First-principles data

Formula & Space group & System & Functional & Average volume per atom [Å³/atom] & measured \\
\hline
NaAuBaTeSe & P2 & - & PET-OMat-S (machine-learned potential) & 34 & - \\
Ba$_{2}$ReH$_{7}$ & Cm & -0.8% biaxial strain in the (001) plane & r2SCAN & 14 & - \\
SrCaRu$_{2}$Ge$_{2}$ & P4mm & - & LAK & 23 & - \\
marcasite osmium dinitride & - & - & PBEsol & 9 & - \\
Al2PAs & Pmc21 & at 6 GPa & PBEsol & 20 & - \\
Cu$_{3}$AsS$_{4}$ & P-43m & - & PBEsol & 18 & Cu3AsS4 (Pmn21): volume = 18.37 Å³/atom (diffraction) \\
Nb$_{2}$TiMo$_{2}$ & I4/mmm & - & PBEsol & 16 & - \\
ZrRhAs & F-43m & - & PET-OMAD-S+D3(BJ) (machine-learned potential) & 18 & - \\
RbBrF$_{2}$ & P6$_{3}$/mmc & - & LDA & 24 & - \\
Ba$_{3}$SrI$_{4}$Br$_{4}$ & Pm & - & PBEsol & 35 & - \\
SnSi$_{7}$ & Amm2 & +0.75% uniaxial strain along [001] & PBEsol & 22 & - \\
Mg$_{2}$HgZn$_{5}$Te$_{8}$ & P3m1 & - & PBEsol & 30 & - \\